crystal  space group  case  method  enthalpy of formation [eV atom⁻¹]  lab value
CaOs4B4  P4_2/n  non-spin-polarized  DFT (PBE)  -0.26  -
SrPt5  P6/mmm  -  r2SCAN meta-GGA  -0.60  -
YCo2Al5  Immm  -  r2SCAN meta-GGA  -0.44  -
BiSe  Pnnm  -  r2SCAN+rVV10  -0.26  BiSe (P-3m1): formation enthalpy -44 kJ/mol (298.15 K, solution calorimetry)
Ba7Mn2O9  P-1  -  r2SCAN+U  -2.54  -
CsZnAlTe3  C222_1  -  DFT (PBE)  -0.67  -
TlF  P2_13  -  optB86b-vdW  -1.77  TlF (Pbcm): formation enthalpy -325 kJ/mol, or -1.68 eV/atom (298 K)
EuMgS2  R-3m  -  DFT (PBE)  -1.74  -
BeCN2  I-42d  -  r2SCAN meta-GGA  -0.53  -
YbCN3H3  P63/m  -  DFT (PBE)  -0.49  -
BaTiO3  P4_1  non-spin-polarized  r2SCAN meta-GGA  -3.41  BaTiO3 (P4mm): formation enthalpy -1660 kJ/mol (298 K, Barin's thermochemical tables)
ZrRh6Si3P  P-6m2  -  r2SCAN meta-GGA  -0.95  -
Mg3Ni2F12  Cmmm  -  r2SCAN+U  -2.88  -
BaIn2  Imma  -  DFT (PBEsol)  -0.55  -
Rb2KAu3P2  R-3m  -  r2SCAN+rVV10  -0.53  -
BaSiB2O6  P2_1/c  -  r2SCAN meta-GGA  -2.94  -
CsAgLaBrCl4  Ima2  -  r2SCAN+rVV10  -2.10  -
ScTi2VZn2  P4/mmm  -  DFT (PBE)  -0.17  -
VOF  P-6m2  -  DFT (PBE)  -2.44  -
Mg2Cu2BeSi  Cmcm  -  r2SCAN meta-GGA  -0.15  -
TaW3C  P4/nmm  non-spin-polarized  r2SCAN meta-GGA  -0.23  -
Mn2CrCl6  Pnnm  -  r2SCAN+U+rVV10  -1.52  -
Li2CoO2  I-4m2  -  r2SCAN+rVV10  -1.50  -
Cs3Sb2F9  P-3m1  -  r2SCAN+rVV10  -2.73  -
Ba3Dy4O9  R-3c  -  r2SCAN meta-GGA  -3.51  -
PdAu  Pm-3m  -  r2SCAN meta-GGA  -0.09  -
AgLuS2  P2_1/c  -  r2SCAN meta-GGA  -1.50  -
Ca4Hg3Fe2O10  R-3m  -  DFT (PBEsol)  -1.79  -
LiMnGa4  P4_2/mmc  -  r2SCAN meta-GGA  -0.17  -
PCl5  P6_3/mmc  -  r2SCAN+D4  -0.77  PCl5 (P4/n): formation enthalpy -106 kcal/mol (relative to white phosphorus)
Sr2Fe4O7N  Cc  -  r2SCAN meta-GGA  -1.86  -
TcP2O7  Pa-3  -  r2SCAN meta-GGA  -2.09  -